DFT results

| crystal | symmetry | system | functional | remark | result | observed |
|---|---|---|---|---|---|---|
| CuZn2 | P4/nmm, tetragonal | (001) plane strained biaxially by -3.6% | HISS | without LO-TO splitting | maximum zone-center phonon frequency (no LO-TO splitting) 215 1/cm | - |
| Ti2CuAl3 | P3m1 | - | PET-OMat-S (machine-learned potential) | - | enthalpy of formation -0.12 eV per atom | - |
| Ti4VC4 | I4/m | - | HSE06 | - | enthalpy of formation -0.91 eV per atom | - |
| ordered NiSn1.25Ge0.75 | P-43m, cubic | - | PBEsol | - | cell volume per atom 18.1 Å3/atom | - |
| TiPtSi | F-43m | +2% biaxial strain in the (110) plane | HSE06 | - | calculated VBM–CBM gap 1.42 eV | - |
| Ir3WTi4 | I4/mmm, tetragonal | - | OFR2 | doubtful: it includes the strain energy of another functional's geometry | enthalpy of formation -0.77 eV per atom | - |
| BaB2HfO6 | R-3 | +2% uniaxial strain along [11-20] | HSE06 | - | cell volume per atom 13.2 Å3/atom | unstrained BaB2HfO6 (R3c): volume 13.00 Å³/atom (295 K, diffraction) |
| Pb3Mg2S3Se2 | R-3m, rhombohedral | - | r2SCAN | - | enthalpy of formation -0.99 eV per atom | - |
| Sn3Ni4Cu2Sb3 | R32, rhombohedral | - | PET-OMat-S (machine-learned potential) | - | enthalpy of formation -0.19 eV per atom | - |
| Sn2Cd2HgTe5 | Imm2, orthorhombic | - | r2SCAN | without LO-TO splitting | maximum zone-center phonon frequency (no LO-TO splitting) 116 1/cm | - |
| Mn2P (dimanganese phosphide) | I4/mcm, tetragonal | shear strain of +3.6% between the [001] and [110] directions | HSE06 | - | lowest optical-branch frequency at the BZ center (negative for an imaginary mode) 221.2 1/cm | - |
| AlZrSb2 | Amm2, orthorhombic | - | MS-PBEl | - | DOS within ~0.2 eV of E_F 0.286 states/eV per atom; average Fermi velocity 6.753 10⁵ m/s | - |
| Cs2ZnCl4F | P4/mmm | - | PBEsol | - | enthalpy of formation -1.58 eV per atom | - |
| Al2ZnAu3 | P4/mmm, tetragonal | - | HISS | - | calculated VBM–CBM gap 0.00 eV | - |
| MgPdYGe2 | I-4m2, tetragonal | - | HSE06 | without LO-TO splitting | maximum zone-center phonon frequency (no LO-TO splitting) 311 1/cm | - |
| La2LuAlO6 | R-3 | - | r2SCAN | - | mass per unit volume 7.504 g/cc; mean NN distance 2.044 Å; lattice parameter along the a axis 5.694 Å; lattice constant c 13.61 Å; mean interatomic distance between lanthanum and its 6 nearest neighbouring atoms 2.571 Å | - |
| CdHgBeO3 | Imm2, orthorhombic | - | LMBJ | - | hole effective mass m_h* harmonically averaged over directions 0.787 m_0 | - |
| Pt2Y2Te | P-6m2, hexagonal | - | r2SCAN | doubtful: two programs disagree under PBEsol | ρ_0λ along c 31.21 10⁻¹⁶ Ω m² | - |
| MoKCs2F6 | Fm-3m, cubic | - | LDA | - | maximum site-projected spin moment 1.632 Bohr magnetons | - |
| Pt5Mn | Cmmm, orthorhombic | (010) plane strained biaxially by -2% | PBEsol | - | cell volume per atom 14.5 Å3/atom | - |
| ordered BaZn2Al0.5Ga0.5Ge | Amm2, orthorhombic | - | PET-MAD-S 1.6 (machine-learned potential) | - | lowest optical-branch frequency at the BZ center (negative for an imaginary mode) 44.66 1/cm | - |
| BaRa3Pd2O6 | C2 | - | PBEsol | doubtful: the cell and its end members may not have kept one structure | formation energy referenced to the Immm phases of Ra2PdO3 and Ba2PdO3 1.808 meV atom⁻¹ | - |
| GaInS3 | Cmc21, orthorhombic | -1% uniaxial deformation along [100] | r2SCAN+D3(BJ) | - | maximum distance from S to its first-shell neighbors 2.666 Å; ⟨ε_⊥⟩ 0.327 % | - |
| ZrNb2Mo3 | P4/mmm | - | r2SCAN | - | mass per unit volume 9.046 g/cc; mean NN distance 2.795 Å; lattice parameter along the a axis 3.241 Å; lattice constant c 9.870 Å; mean distance between the zirconium site and the 8 closest atoms 2.892 Å | - |
| Ba2In3Sn | Cm | - | r2SCAN | - | enthalpy of formation -0.63 eV per atom | - |
| PdCa3Ba | Pm-3m, cubic | - | PBEsol | - | B_0 25 GPa | - |
| Ta2CaSrBa2O9 | P-3m1, trigonal | - | MACE-MPA-0+D3(BJ) (machine-learned potential) | - | enthalpy of formation -3.27 eV per atom | - |
| AuMgRbTe2 | Cmme, orthorhombic | - | HSE06 | - | calculated VBM–CBM gap 2.83 eV | - |
| GaTi2N | R3m, rhombohedral | - | MACE-MPA-0 (machine-learned potential) | - | Hill shear modulus 95.62 GPa; E_Hill 236.0 GPa; elastic stiffness c11 269.7 GPa; elastic stiffness c12 75.15 GPa; elastic stiffness c13 85.54 GPa; elastic stiffness c33 303.4 GPa | - |
| NiCo4 | Immm, orthorhombic | (100) plane strained biaxially by +1.2% | PET-OMat-S (machine-learned potential) | - | lowest optical-branch frequency at the BZ center (negative for an imaginary mode) 111.0 1/cm | - |
| ordered ScTe0.5Se1.5 | P1, triclinic | - | optB88-vdW | doubtful: the gap is so narrow that the bands may be crossed or inverted | calculated VBM–CBM gap 0.02 eV | - |
| InAl3Sb4 | Pmm2 | - | HSE06 | without LO-TO splitting | maximum zone-center phonon frequency (no LO-TO splitting) 333 1/cm | - |